zinc-blende InN (strained +6.75% in shear between [110] and [001]) was studied in MS-PBEl, where its energy relative to the unstrained structure equals 17.16 meV/atom and its shear stress τ equals 5.275 GPa.

Within PBEsol, fcc Au (biaxially strained by -0.75% in the (111) plane) is found to have a volume of 17.2 Å³ per atom. As measured, unstrained Au (Fm-3m) has a volume of 16.96 Å³/atom (diffraction).

Within r2SCAN, Ba₄Hf₃O₁₀ (I4/mmm, tetragonal) is found to have an electron effective mass of 0.51 m₀.

CrFeB₄ (P6/mmm, hexagonal) was studied in PBEsol, where its volume equals 7.3 Å³ per atom.